{"compound": "Mg7H12F2", "space_group": "Cm, No. 8", "method": "r2SCAN, on the structure from HSE06, of the electrons alone, at long wavelengths", "refractive index from the r2SCAN meta-GGA": 1.534, "birefringence Δn (r2SCAN)": 0.193}
{"compound": "CdAs2", "space_group": "I4_122, No. 98", "method": "r2SCAN, on the structure from HSE06, of the electrons alone, at long wavelengths", "refractive index from the r2SCAN meta-GGA": 3.509, "birefringence Δn (r2SCAN)": 0.334, "lab value": "size of the birefringence 0.36 (at 1300 nm, optically positive, infrared dispersion of the refractive indices)"}
{"compound": "Bi2C2O10S", "space_group": "P-42_1m, No. 113", "method": "r2SCAN, on the structure from r2SCAN, of the electrons alone, at long wavelengths", "refractive index from the r2SCAN meta-GGA": 1.733, "birefringence Δn (r2SCAN)": 0.247}
{"compound": "TiLi2O3", "space_group": "C2/m, No. 12", "method": "r2SCAN, on the structure from HSE06, of the electrons alone, at long wavelengths", "refractive index from the r2SCAN meta-GGA": 2.082, "birefringence Δn (r2SCAN)": 0.325}
{"compound": "CuAsTe2", "space_group": "P3m1, No. 156", "method": "r2SCAN, on the structure from HSE06, of the electrons alone, at long wavelengths", "refractive index from the r2SCAN meta-GGA": 6.142, "birefringence Δn (r2SCAN)": 2.046}